Simulation summary

## YAlN2 (space group R-3m)
WC results
mean atomic volume: 11.3 A^3/atom

## Au2Sb (space group P4/nmm), on the lattice of Zn2Sb
DFT-PBE results
average DOS within approximately ±0.2 eV of the Fermi level: 0.392 states/eV per atom

## 2H-TaS2
PBE+D3(BJ) results
average DOS within approximately ±0.2 eV of the Fermi level: 0.747 states/eV per atom

## anti-K2NiF4-type Ca4Sb2O
DFT-PBEsol results
mean atomic volume: 24.9 A^3/atom
experiment: volume = 25.53 Å³/atom (diffraction)

## tetragonal NbCo2Al (space group P4/mmm)
AM05 results
average DOS within approximately ±0.2 eV of the Fermi level: 0.739 states/eV per atom
average Fermi velocity: 3.810 10⁵ m/s

## β-GaAlO3
DFT-PBE results
theoretical direct gap Eg,dir: 3.630 eV
experiment: GaAlO3 (alloy, R-3c): band gap = 6.45 eV (film, XPS energy-loss onset)

## orthorhombic ScPb2TaO6 (space group Amm2)
DFT-PBE results
reciprocal of the direction-averaged inverse hole effective mass: 0.630 m₀

## rock-salt CoO (space group Fm-3m)
DFT-PBEsol results
remark: not the ground state; without LO-TO splitting
highest Γ-point phonon frequency: 189 cm-1
experiment: highest zone-centre phonon = 363.1 cm⁻¹ (distorted rocksalt, antiferromagnetic, single crystal, 8 K, infrared reflectivity)

## B19 WIr (space group Pmma)
DFT-r2SCAN results
largest W–ligand distance in the first coordination shell: 2.808 Å

## hexagonal PdPtSi (space group P-62m)
PET-OMat-S (machine-learned potential) results
remark: without LO-TO splitting
highest Γ-point phonon frequency: 386 cm-1

## orthorhombic Ga3N2P (space group Amm2)
PBE+D4 results
mean atomic volume: 14.3 A^3/atom

## monoclinic Nb3MoS8 (space group Cm), ε_biax = +1.2% in the (100) plane
PBE+D3(BJ) results
cell length a: 11.83 Å
b-axis lattice constant: 3.303 Å
c-axis lattice parameter: 11.45 Å
mass density: 4.743 g cm⁻³
average nearest-neighbour interatomic distance: 2.443 Å
d_min(Nb–first shell): 2.421 Å

## rhombohedral WTi2V2C5 (space group R3m), ε_biax = +2.4% in the (0001) plane
DFT-PBE results
average DOS within approximately ±0.2 eV of the Fermi level: 0.379 states/eV per atom
total energy per atom referenced to zero strain: 20.04 meV atom⁻¹
avg. in-plane stress (+ = tension): 13.15 GPa

## orthorhombic Pt2NiGe2 (space group Amm2), under 5 GPa pressure
DFT-PBE results
mean atomic volume: 15.1 A^3/atom

## orthorhombic Ca4Ni2O7 (space group Cmce)
PBE+U results
net spin moment: 0.15 μB/atom

## tetragonal Li3AgO3 (space group P42/mnm)
SevenNet-0 (machine-learned potential) results
G_Hill: 30.93 GPa
VRH Young's modulus: 80.23 GPa
stiffness matrix element C11: 114.3 GPa
stiffness matrix element C12: 43.93 GPa
stiffness matrix element C13: 46.17 GPa
stiffness matrix element C33: 93.93 GPa

## L12 Fe3Ni (space group Pm-3m)
DFT-PBE results
average DOS within approximately ±0.2 eV of the Fermi level: 1.108 states/eV per atom
spin polarization ratio near the Fermi energy: -73.51 %
largest local magnetic moment (spin contribution): 2.621 μB

## monoclinic ZrTiO4 (space group Cm), ε_[010] = -0.8%, uniaxial
DFT (LDA) results
remark: doubtful
electron band mass: 3.44 m₀

## YInAlAs3 (space group I4mm)
DFT-PBEsol results
enthalpy of formation: -0.51 eV/atom

## cubic Ni2SiO4 (space group Fd-3m), opposite spins on successive (001) layers
DFT-PBE results
net spin moment: 0.00 μB/atom

## orthorhombic Ge2Si (space group Cmcm)
DFT-PBE results
G_Hill: 50.76 GPa
VRH Young's modulus: 122.5 GPa

## tetragonal Y2ScInN4 (space group I-4m2)
AM05 results
electron band mass: 0.30 m₀

## hexagonal KSrCO3F (space group P-6m2), ε = +1.5% along [0001], all other strain components zero
PET-MAD-S 1.6+D3(BJ) (machine-learned potential) results
total energy per atom referenced to zero strain: 1.215 meV atom⁻¹
axial stress under uniaxial loading (tensile positive): 1.594 GPa

## Ni2AlGe (space group Fm-3m)
DFT-PBE results
average DOS within approximately ±0.2 eV of the Fermi level: 0.341 states/eV per atom
average Fermi velocity: 7.148 10⁵ m/s

## MgCdZn2Te4 (space group P-4m2)
DFT-r2SCAN results
cell length a: 4.448 Å
c-axis lattice parameter: 12.72 Å
mass density: 5.131 g cm⁻³
average nearest-neighbour interatomic distance: 2.702 Å

## WMnB8 (space group P2/m)
DFT (LDA) results
remark: doubtful: it includes the strain energy of another functional's geometry
enthalpy of formation: -0.21 eV/atom

## monoclinic TaVH (space group Cm)
MACE-MPA-0 (machine-learned potential) results
enthalpy of formation: -0.16 eV/atom

## tetragonal Ti2CdSi (space group P4/mmm)
PBE+rVV10L results
average DOS within approximately ±0.4 eV of the Fermi level: 0.770 states/eV per atom

## cubic LiF (space group Fm-3m), ε_[001] = +0.8%, uniaxial
DFT-PBEsol results
remark: doubtful
electron band mass: 0.89 m₀

## MoSeTe, isolated sheet
DFT-r2SCAN results
remark: doubtful
ionization potential (IP): 5.74 eV

## orthorhombic CuInSiO4 (space group I212121), under 3 GPa pressure
DFT-r2SCAN results
cell length a: 5.978 Å
b-axis lattice constant: 6.972 Å
c-axis lattice parameter: 7.724 Å
mass density: 5.581 g cm⁻³
average nearest-neighbour interatomic distance: 1.752 Å

## tetragonal Sc2InAlN4 (space group P4/mmm)
DFT-PBEsol results
K0: 201 GPa